| crystal | space group | case | method | remark | result | experiment |
|---|---|---|---|---|---|---|
| HfTa3C4 | Pm-3m, no. 221 | biaxially strained by +3% in the (111) plane | GGA-PBEsol | - | density of states N(E) averaged over approximately E_F ± 0.2 eV 0.297 states/eV per atom | - |
| SnSi5C6 | P3m1, no. 156 | +1% [0001] uniaxial strain | GGA-PBE | - | strain energy 1.613 meV per atom; σ (uniaxial, tension positive) 4.593 GPa | - |
| Sr2ZrPbO6 | P4/mmm, no. 123 | - | LDA | doubtful | reciprocal of the direction-averaged inverse hole effective mass 1.401 m_e | - |
| BiTeCl | P63mc | +1.6% biaxial strain in the (0001) plane | PET-OMAD-S+D3(BJ) (machine-learned potential) | - | atomic volume 31 Å³ per atom | - |
| 2H-SiC | P63mc, no. 186 | - | GGA-PBEsol | without LO-TO splitting | ω_max(Γ) 826 cm⁻¹ | SiC (3C (zinc blende), F-43m): highest zone-centre phonon 797.5 cm⁻¹ (292 K, FTIR reflectance) |
| ScGaN2 | P2/m, no. 10 | cell parameters taken from ScInN2 | LDA | - | calculated lowest direct bandgap 1.212 eV | - |
| Hf3Co3Ge2Si | P-6 | on the lattice of Ti3Co3Ge2Si | r²SCAN | - | calculated bandgap 0.0 eV | - |
| InGaAsSb | Pmm2 | - | GGA-PBE | - | a 4.359 Å; b-axis lattice constant 4.392 Å; lattice constant c 6.233 Å; density 5.304 g/cm3; ⟨d_NN⟩ 2.626 Å | - |
| GeSiN2O | P1 | P1 order with 62% unlike pairs | HSE | doubtful: it includes the strain energy of another functional's geometry | relative energy E_rel (reference: Cm ordering) -5.251 meV per atom | - |
| hexagonal Li3P | P63/mmc, no. 194 | - | MACE-MPA-0+D3(BJ) (machine-learned potential) | without LO-TO splitting | ω_max(Γ) 499 cm⁻¹ | - |
| RuCoNiSi6 | I4mm | - | optB86b-vdW | - | density of states N(E) averaged over approximately E_F ± 0.2 eV 0.377 states/eV per atom | - |
| Sn2Ge3Si3 | P3m1, no. 156 | at a pressure of 8 GPa | GFN1-xTB (tight binding) | without LO-TO splitting | ω_max(Γ) 513 cm⁻¹ | - |